Simulation summary

CsSrBr₃ in #62 by LAK => ΔE_f -2.44 eV/atom
HfTaW₂Si₄ in #47 by PBE (remark: doubtful: it includes the strain energy of another functional's geometry) => ΔE_f -0.07 eV/atom
GdFe₁₂C₆ in #166 by PBE+U => ΔE_f 0.01 eV/atom
Co2Ag2Cd9 in Fmm2 by PBE => ΔE_f 0.13 eV/atom
ZrSiO₄ in #51 by r2SCAN => ΔE_f -3.19 eV/atom [experimental value: ZrSiO4 (I41/amd): formation enthalpy = -2024 kJ/mol (298 K, NIST-JANAF thermochemical tables)]
C3Si in P3m1 by rVV10 => ΔE_f 0.44 eV/atom
Ge₂ZrHfO₆ in #25 by PBE (remark: doubtful: it includes the strain energy of another functional's geometry) => ΔE_f -2.30 eV/atom
ZrSi5C6 in P3m1 by LDA (remark: doubtful: it includes the strain energy of another functional's geometry) => ΔE_f -0.13 eV/atom